DFT (PBEsol) gives Cu substituting for Ni (site 1 of 2) in RhNi3Al4 in P4/mmm (1 in 12) a ΔE_sub of 0.85 eV. hybrid DFT (HSE06) predicts that a substitutional Ag impurity at the Cd site (Ag_{Cd}) in wurtzite-stannite copper cadmium germanium sulfide (1 in 4) has a calculated widest band gap in the vicinity of the Fermi level of 1.761 eV and a calculated energy gap between occupied and unoccupied states of 0.000 eV. Experiment gives undoped Cu2CdGeS4 (Pmn21) a band gap of 2.04 eV (powder, external quantum efficiency edge). DFT (r2SCAN) predicts that a substitutional B impurity at the Ga site (B_{Ga}) (next to 1 P and 3 Sb) in Ga4Al2P3Sb3 in Pm (1 in 8) has a lattice parameter along the a axis of 7.046 Å, a length of lattice vector b of 4.056 Å, a lattice parameter c of 9.918 Å, an average distance from the impurity site to the 4 nearest atoms of 2.253 Å and a ΔV_atom/V_atom of -3.757 %. DFT (PBEsol) gives PtAuAg2 in R-3m (remark: doubtful) a near-Fermi-level density of states (DOS, window half-width ≈ 0.4 eV) of 0.372 states/eV per atom. hybrid DFT (HSE06) gives a substitutional Se impurity at the F site (Se_{F}) in a sheet of uranyl difluoride (1 in 14) (remark: doubtful: the result may have an error that comes from the set-up or the analysis) an E_vac − E_VBM of 8.61 eV. r2SCAN+SOC gives Ta2PtPd4 in C2/m a formation energy from the elements of -0.51 eV per atom. HLE16 gives the (110) RbSnCl2I surface in P-1 (13.8 Å film) an E_vac − E_CBM of 4.07 eV. SevenNet-l3i5 (machine-learned potential) predicts that a neutral Pt vacancy in Pt3Pd3GeSi2 in P3 (27-atom cell, from the pure elements) has an E_form of 0.95 eV. DFT (r2SCAN) predicts that Rh substituting for Pd in delafossite PdCoO2 in R-3m (25% Rh) has a near-Fermi-level density of states (DOS, window half-width ≈ 0.4 eV) of 0.324 states/eV per atom. HSEsol gives neutral interstitial B (B_{i}) in Hf5Sn3 in P6_3/mcm (32-atom cell) a near-Fermi-level density of states (DOS, window half-width ≈ 0.4 eV) of 0.418 states/eV per atom. DFT (r2SCAN) predicts that dicobalt carbide in Pnnm (remark: doubtful: the cells may be in different spin or electronic states, so their differences needn't come from the stated change) has a bulk modulus B0 of 279 GPa. r2SCAN+SOC gives KIrS2 in P-3m1 an orientationally averaged effective hole mass (harmonic average) of 1.056 mₑ.